Simulation summary

formula	space group	system	method	remark	result	experiment
SnGa2ZnO6	P-3m1	neutral Sn antisite on the Zn site (Sn_Zn), 40-atom supercell	r²SCAN	-	mean radial displacement of the defect's first coordination shell (positive outward) -0.041 Å; largest host-atom relaxation distance 0.110 Å	-
silver chromium thiophosphate (AgCrP2S6)	P2/c	Cd replacing Ag (Cd_Ag), 1 in every 4 substituted	TASK	not the ground state	net μ_spin per cell 13 Bohr magnetons; largest single-site spin moment (m_max) 3.452 Bohr magnetons	-
Sn3VS4Te4	P3m1	P replacing S (P_S) (site 4 of 4), 1 in every 12 substituted	rVV10	-	unit-cell parameter a 3.826 Å; unit-cell edge length c 25.31 Å; ⟨d⟩ from the doped site to its 3 NNs 2.655 Å; relative change in volume per atom -1.043 %	-
AlAsO4	Cmmm	-	HSE	-	average electron effective mass 0.33 mₑ	-
rutile iridium oxide	-	Re replacing Ir (Re_Ir), 1 in every 8 substituted	GGA-PBEsol	-	density of states within about 0.4 eV of the Fermi energy 0.467 states/eV per atom; spin polarization around the Fermi energy -2.08 %; largest single-site spin moment (m_max) 0.320 Bohr magnetons	-
PbSn2Si3C4Ge2	P1	-	r²SCAN	-	average distance d_avg from Pb to the 4 nearest atoms 2.418 Å	-
MoTa6	R-3	-	mBEEF	-	density of states within about 0.2 eV of the Fermi energy 1.129 states/eV per atom	-
Ta4Al2CN	P-3m1	P substituting for N, 1 in 4	HSE	-	substitution energy 2.73 eV	-
CuAl2-type In2Ag	-	Au replacing In (Au_In), 1 in every 16 substituted	r2SCAN+rVV10	-	density of states within about 0.4 eV of the Fermi energy 0.354 states/eV per atom	-
VNbCSn	P-6m2	-	GGA-PBEsol	-	ΔH_f -0.48 eV atom⁻¹	-
SnIrRuMg	F-43m	(110) facet, 8.9 Å thin film	r²SCAN	-	density of states within about 0.2 eV of the Fermi energy 0.587 states/eV per atom	-
Fe4Zn3	-	(001) film, about 10 Å thick ({100} on the underlying cubic axes), with In for the outermost Zn	WC	-	net magnetization 1.20 μB/atom	-
RhNb	P2/m	-	MACE-MPA-0 (machine-learned potential)	-	V/N 16.1 Å³ per atom	RhNb (P4/mmm): volume 15.38 Å³/atom (diffraction)
Nb8TaTi2	-	(001)-cut slab, ~12 Å thick, indexed on the ordered crystal's axes	GGA-PBEsol	-	WF 3.76 eV	-
Zr4HfC5	C2/m	neutral Zr vacancy (V_Zr) (site 2 of 2), 30-atom supercell, referenced to the pure elements	GGA-PBEsol	-	energy of formation 9.77 eV	-
AlRu2Sc8	Cm	W replacing Sc (W_Sc) (5-fold site), 1 in every 24 substituted	r2SCAN+D3(BJ)	-	substitution energy 1.96 eV	-
LaNiGe2	Pnma	(001) surface, 10.5 Å film	PET-OMat-S (machine-learned potential)	-	surface formation energy 0.99 J/m²	-
Hg5Se3Te2	Imm2	-	Stillinger-Weber (force field)	-	K_0 47 GPa	-
Ta2Hf2Mo3ZrC4N4	C2/m	-	HSE	-	density of states within about 0.4 eV of the Fermi energy 0.269 states/eV per atom	-
HfSc2Lu2N4	Cm	-	r²SCAN	-	density of states within about 0.4 eV of the Fermi energy 0.331 states/eV per atom; mixing energy relative to Sc4HfN4 and Lu4HfN4 in the I4/m structure 16.46 meV/atom	-
Cu4Au5Ge	P4/mmm	(110) facet, 6.6 Å thin film	GGA-PBEsol	-	calculated bandgap energy 0.00 eV	-
CaF2	Fm-3m	(311) surface, 11.5 Å film	r²SCAN	-	calculated minimum vertical band gap 6.578 eV	bulk CaF2 (Fm-3m): smallest direct gap 12.1 eV (far-UV reflectance)
Sn3Cu10	P63/m	In replacing Sn (In_Sn), 1 in every 6 substituted	r²SCAN	-	unit-cell parameter a 7.250 Å; unit-cell edge length c 7.892 Å; ⟨d⟩ from the doped site to its 13 NNs 2.766 Å; relative change in volume per atom -0.196 %	-
GaFe7N2	Fm-3m	neutral N vacancy (V_N), 40-atom supercell	r²SCAN	doubtful	net μ_spin per cell 72.12 Bohr magnetons	-
Y5AsSb4	I4/mmm	(100) facet, 8.6 Å thin film	r²SCAN	-	average nearest-neighbour interatomic distance 2.965 Å; slab thickness between the outermost nuclei 7.080 Å; separation of the closest pair of atoms 2.812 Å	-
Al2Zn9Y3	C2/m	neutral Y vacancy (V_Y) (17-fold site), 28-atom supercell, referenced to the pure elements	vdW-DF2	doubtful: it includes the strain energy of another functional's geometry	energy of formation 1.94 eV	-
ZnCdSeTe	Pm	P replacing Te (P_Te) (next to 1 Cd and 3 Zn), 1 in every 8 substituted	r²SCAN	-	substitution energy 1.54 eV	-
Cr3Si4	I4/mmm	(110) facet, 10.7 Å thin film	HSE	-	WF 4.34 eV	-
SnAl3Nb12	Pmmm	neutral Nb vacancy (V_Nb) (site 5 of 5), 32-atom supercell, referenced to the pure elements	PET-OMAD-S (machine-learned potential)	-	energy of formation 2.15 eV	-
K2PdSe2	Immm	neutral Se vacancy, 35-atom cell	HSE	-	calculated maximum gap around the Fermi energy 1.000 eV; calculated electronic gap between occupied and empty levels 1.000 eV	-
SrAl2Te4	P4/nbm	-	GGA-PBEsol	doubtful	average electronic part of the relative permittivity 7.968; long-wavelength index of refraction (isotropic average) 2.823	-
Ti2Si	P-62m	-	HSE	doubtful: it includes the strain energy of another functional's geometry	ΔH_f -0.75 eV atom⁻¹	-